First-principles data

C54-TiSi2, (001) facet, thickness t = 8.6 Å by MACE-MPA-0 (machine-learned potential) => surface energy 1.8 J/m²
c-Si, (001) facet, 4.1 Å thick hydrogen-passivated film by PET-OMat-S (machine-learned potential) => surface energy relative to the bulk and H2 molecules 0.372 J/m²
Y3LuN4 (space group Pm-3m) by PET-MAD-S 1.6 (machine-learned potential) => volume 14 Å³ per atom
Al2BP3 (space group Pm, no. 6) by SevenNet-0+D3(BJ) (machine-learned potential) => formation energy -0.3 eV per atom
3R-MoS2 (space group R3m, no. 160), two-dimensional (2D) nanosheet, number of layers: 3 by LDA (remark: doubtful) => ionization potential 5.4 eV [measured: MoS2 (2H monolayer, P63/mmc): ionisation energy = 6.02 eV (monolayer, UPS)]
brucite H2MgO2, two-dimensional (2D) nanosheet, number of layers: 2 by vdW-DF-cx => electron affinity 1.6 eV
bridgmanite (MgSiO3) (space group Pnma, no. 62), (001) facet, thickness t = 9.5 Å by r²SCAN => electron affinity 2.7 eV
GaAlP2 (space group P3m1), Si substituting for P (next to 3 Al and 1 Ga), 1 in 18 by LDA (remark: doubtful) => net spin moment of the cell 0.347 μB, largest spin moment on one atom 0.115 μB
wurtzite AlAs (space group P63mc), neutral As vacancy, 36-atom cell by HSE06 => net spin moment of the cell 1 μB, largest spin moment on one atom 0.133 μB
AlInCdO4 (space group R3m, no. 160), V_Al^×, 28-atom supercell by PBE => calculated widest gap near the Fermi level 0.808 eV, calculated gap between filled and empty levels 0.000 eV
fluorite-type Al2Pt, (110) facet, thickness t = 6.3 Å by PBE => surface energy 1.4 J/m²
Ni6PtFe (space group P4/mmm, no. 123), V_Ni^× (next to 8 Ni and 4 Pt), 32-site supercell, all Δμ = 0 relative to the elemental phases by SevenNet-0 (machine-learned potential) => formation energy 0.7 eV
Cd2AsPO6, two-dimensional (2D) nanosheet by PBE (remark: doubtful: the cell and its end members may not have kept one structure) => energy of mixing from CdPO3 and CdAsO3 as such sheets -0.062 meV/atom
HfO2 (space group Pca21, no. 29) by r²SCAN => lattice constant a 5.222 Å, lattice constant b 5.008 Å, lattice constant c 5.037 Å
BN (space group F-43m, no. 216), (110) facet, thickness t = 5.1 Å by SevenNet-l3i5 (machine-learned potential) => surface energy 2.2 J/m²
tetragonal TiPbO3, Al_Pb, doped with 10% aluminum by PBE (remark: doubtful) => net spin moment of the cell 0.105 μB, largest spin moment on one atom 0.008 μB